molybdenum (uniaxially strained by -1.5% along [001]) was studied in r²SCAN, where its N(E) within ~0.2 eV of EF equals 0.574 states/eV per atom, its mean Fermi speed equals 8.322 10⁵ m/s, its direction-averaged Drude plasma frequency equals 8.717 eV, its intraband plasma energy for polarisation parallel to the basal plane equals 8.684 eV, its Drude plasma energy ħω_p along the c axis equals 8.783 eV and its ⟨ρλ⟩ (orientational average) equals 6.193 10⁻¹⁶ Ω m². As measured, Mo (Im-3m) has a product of resistivity and mean free path of 7.7 10⁻¹⁶ Ω m² (film, 295 K, by Fuchs' model, Fuchs-Sondheimer fit of resistivity against thickness). As measured, unstrained Mo (Im-3m) has a plasma energy of 7.46 eV (Drude fit by eye to infrared optical constants) and a plasma energy of 5.78 eV (from infrared Drude fit, optical).

Within vdW-DF-cx, Mg2IrPtCu4 [I4/mmm] is found to have a N(E) within ~0.2 eV of EF of 0.320 states/eV per atom.

rhombohedral SrAu [R-3m] was studied in HISS+SOC, where its N(E) within ~0.2 eV of EF equals 0.485 states/eV per atom and its mean Fermi speed equals 6.380 10⁵ m/s.

Within AM05, Pt3Pd [I4/mmm] is found to have a N(E) within ~0.2 eV of EF of 1.785 states/eV per atom and a mean Fermi speed of 3.230 10⁵ m/s.

orthorhombic TaNbPd4 [Pmmm] was studied in HSE06, where its N(E) within ~0.2 eV of EF equals 0.485 states/eV per atom.

tetragonal CaMg2Cd2 [I4/mmm] (same cell size and shape as CaMg2Zn2) was studied in r²SCAN, where its N(E) within ~0.2 eV of EF equals 0.488 states/eV per atom.

trigonal La2Ag2SiSn [P3m1] was studied in r²SCAN, where its N(E) within ~0.2 eV of EF equals 0.200 states/eV per atom.

tetragonal ErMo5 [P4/mmm] was studied in r²SCAN, where its N(E) within ~0.2 eV of EF equals 1.151 states/eV per atom, its degree of spin polarisation around EF equals -36.19 % and its max. atomic spin moment ms equals 2.851 μB.

Within LDA, cubic TiCrNiAl [F-43m] (uniaxially strained by -2.4% along [001]) is found to have a N(E) within ~0.2 eV of EF of 1.744 states/eV per atom, a mean Fermi speed of 1.557 10⁵ m/s, a degree of spin polarisation around EF of -53.66 % and a max. atomic spin moment ms of 2.366 μB.

trigonal AlB3P2As2 [P3m1] (-1% (0001) biaxial strain) was studied in PBEsol, where its N(E) within ~0.2 eV of EF equals 0.267 states/eV per atom, its ΔE vs. the undeformed cell equals 1.225 meV per atom and its avg. in-plane stress (+ = tension) equals -1.101 GPa.

cubic Pt2B [Fm-3m] was studied in HISS, where its N(E) within ~0.2 eV of EF equals 0.199 states/eV per atom and its mean Fermi speed equals 13.69 10⁵ m/s.

Within r2SCAN+SOC, PtAu5 [C2/m] (at 4 GPa) is found to have a N(E) within ~0.2 eV of EF of 0.344 states/eV per atom.